DFT results

Within r²SCAN, Ra3 Sr1 Te4 (space group Cmmm) is found to have a hole effective mass (harmonic mean over directions) of 0.425 mₑ.

NiCu2In4 (space group R-3m) (on the lattice of NiAu2In4) was studied in optB86b-vdW, where its DOS within ~0.2 eV of EF equals 0.469 states/eV per atom.

Al1 B2 N3 (space group Cmc2_1) (+3% (001) biaxial strain, out-of-plane dimension fixed) was studied in B3LYP, where its computed lowest direct bandgap equals 6.187 eV.

spinel cadmium indate (space group Fd-3m) (uniaxial strain ε = -0.5% along [001]) was studied in GGA-PBEsol, where its strain energy per atom equals 0.089 meV/atom and its uniaxial stress (+ tensile, − compressive) equals -0.411 GPa.

Within MS-B86bl, Hg1 Mg3 S1 Te3 (space group P3m1) is found to have a computed lowest direct bandgap of 0.764 eV.

Within HSE06, La1 Si2 Sr1 (space group Pmc2_1) (remark: doubtful: the k-mesh, or the interpolation on it, may be too coarse) is found to have a DOS within ~0.2 eV of EF of 0.672 states/eV per atom.

Within HSE06, Ge2 S1 Sn1 Te3 (space group Cm) is found to have a cell volume per atom of 29.3 Å³/atom.

wolframite-type indium tantalate (+1% [010] uniaxial strain, lateral dimensions fixed) was studied in GGA-PBEsol (remark: without LO-TO splitting), where its highest phonon wavenumber at q = 0 (without LO–TO splitting) equals 792 cm-1. As measured, unstrained InTaO4 (P2/c) has a highest zone-centre phonon of 829 cm⁻¹ (powder, Raman scattering).

Within r²SCAN, Cr1 Mo1 Ti1 (space group Imma) is found to have a Mo–neighbour distance averaged over the 6 closest atoms of 2.534 Å.

Within GGA-PBEsol, Ca2 Si3 (space group Immm) (remark: without LO-TO splitting) is found to have a highest phonon wavenumber at q = 0 (without LO–TO splitting) of 322 cm-1.

Within HSE06+D3(BJ), GaSbSeTe2 (space group C2/m) (remark: doubtful: it relaxed to a cell whose proportions differ from the given one's by over 8%) is found to have a computed lowest direct bandgap of 0.325 eV.

In2 Ir2 La1 (space group I4/mmm) was studied in HSE06, where its computed bandgap equals 0.00 eV.

Within r²SCAN, Mg2Bi2S4BrCl (space group Cm) is found to have a computed bandgap of 2.65 eV.

Within HSE06, Hf4Au4InGa3 (space group P-43m) is found to have a computed lowest direct bandgap of 0.745 eV.

Within evGW0@PBEsol, lithium orthoniobate (Li3NbO4) (space group I4/mmm) (at 1.5 GPa) is found to have a computed bandgap of 3.20 eV.

Within r2SCAN+D3(BJ), β-gallium nitride is found to have a computed lowest direct bandgap of 2.300 eV. When it is measured, the band gap is 3.27 eV (zincblende, direct).

Au2 Cd1 Sc1 Si2 (space group P-6m2) was studied in PET-OMAD-S (machine-learned potential), where its Hill-averaged shear modulus GH equals 44.50 GPa, its E_VRH equals 117.2 GPa, its stiffness matrix element C11 equals 193.8 GPa, its stiffness matrix element C12 equals 91.53 GPa, its stiffness matrix element C13 equals 69.22 GPa and its stiffness matrix element C33 equals 137.7 GPa.

2H-tungsten ditelluride (space group P6_3/mmc) was studied in r2SCAN+rVV10 (remark: doubtful), where its κph ∥ c at 300 K equals 2.317 W m⁻¹ K⁻¹.

Ag2 Pd3 Pt3 (space group C2/m) was studied in BEEF-vdW, where its computed bandgap equals 0.00 eV.

Mo1 Nb5 (space group P4/mmm) was studied in HSE06, where its B0 equals 197 GPa.

Within r²SCAN, Hg2 S4 Se1 Zn3 (space group Imm2) is found to have a ρ of 5.919 g/cm³, a mean nearest-neighbour distance of 2.402 Å, an a-axis length of 3.958 Å, a b of 3.979 Å, a cell length c of 28.66 Å and a mean distance d_avg of the 4 nearest atoms from the Hg site of 2.575 Å.

Within LDA, Al2 I1 Na1 S3 (space group Cm) (-0.75% (001) biaxial strain) is found to have a computed lowest direct bandgap of 2.293 eV.

Within PET-OMat-S (machine-learned potential), Mn1 O6 Sn1 Sr2 (space group I4/m) (with the lattice vectors of Sr2TiSnO6) (remark: without LO-TO splitting) is found to have a highest phonon wavenumber at q = 0 (without LO–TO splitting) of 659 cm-1.

Within PET-MAD-S 1.6 (machine-learned potential), ZrNb2C2 (space group Immm) (remark: without LO-TO splitting) is found to have a highest phonon wavenumber at q = 0 (without LO–TO splitting) of 599 cm-1.